Simulation summary

Formula & Symmetry & Theory & Atomic volume [A^3/atom] & expt. \\
\hline
Li₄NiPdCu₂H₁₂ & R3̄m, rhombohedral & DFT (r2SCAN) & 8 & - \\
FeCo₄Ni₃ & I4/mmm, tetragonal & DFT (r2SCAN) & 11 & - \\
Pd₇Ga₂O₁₀ & P2/m, monoclinic & DFT (r2SCAN) & 12 & - \\
SrAc₂H₄S₂ & I4/mmm, tetragonal & DFT (r2SCAN) & 19 & - \\
Zr3Si2 & P4/mbm & DFT-PBEsol & 18 & - \\
KBa₄Bi₃O & I4/mcm, tetragonal & DFT (r2SCAN) & 38 & volume = 37.22 Å³/atom (293 K, diffraction) \\
Ba2Be2TiO6 & R-3m & DFT (r2SCAN) & 12 & - \\
Na12Sr4Cd4GeTe12 & I23 & DFT (r2SCAN) & 31 & - \\
Li2ZrAlB8 & P6/mmm & DFT (r2SCAN) & 9 & - \\
TiTaVO₆ & P4₂nm, tetragonal & DFT (r2SCAN) & 11 & - \\
YPtSb & F-43m & HSEsol & 23 & volume = 23.05 Å³/atom (diffraction) \\
cinnabar-type mercuric selenide & - & r2SCAN+rVV10 & 26 & HgSe (F-43m): volume = 27.98 Å³/atom (diffraction) \\
CuPN2 & I-4m2 & DFT (r2SCAN) & 11 & - \\
HfTa₃Ge₄As₃Se & P4mm, tetragonal & DFT (r2SCAN) & 17 & - \\
Na₂TlBi₃ & P3̄m1, trigonal & r2SCAN+rVV10 & 33 & - \\
TaSbO₄ & C2/c, monoclinic & r2SCANh & 13 & TaSbO4 (Pnna): volume = 13.37 Å³/atom (diffraction) \\
KGaSnSi₄P₂ & P3m1, trigonal & r2SCAN+rVV10 & 23 & - \\
YRe2Si2 & I4/mmm & DFT (r2SCAN) & 17 & - \\
Nb₃MoC₄ & Cmmm, orthorhombic & DFT (r2SCAN) & 11 & - \\
ReRuOsB₆ & Ama2, orthorhombic & hybrid DFT (HSE06) & 9 & - \\
AlB2-type vanadium diboride & - & DFT (r2SCAN) & 8 & volume = 7.93 Å³/atom (295 K, diffraction) \\
ScAsS & Pnma, orthorhombic & DFT (r2SCAN) & 20 & - \\
Sn₅Sb₆ & R3̄m, rhombohedral & DFT (r2SCAN) & 30 & - \\
NaF₃ & P3̄c1, trigonal & DFT (r2SCAN) & 12 & - \\